Calculated properties

1. scheelite ScVO₄: DD-RSH-CAM theoretical maximum gap around the Fermi energy 5.076 eV, theoretical energy of the lowest unoccupied state relative to the highest occupied state 5.076 eV [observed: ScVO4 (I41/amd): optical gap = 3.49 eV (77 K, lowest band of the luminescence excitation spectrum)]
2. MgZrIn₆ [P4/mmm, No. 123]: DFT (r2SCAN) density of states within about 0.4 eV of the Fermi energy 0.428 states/eV per atom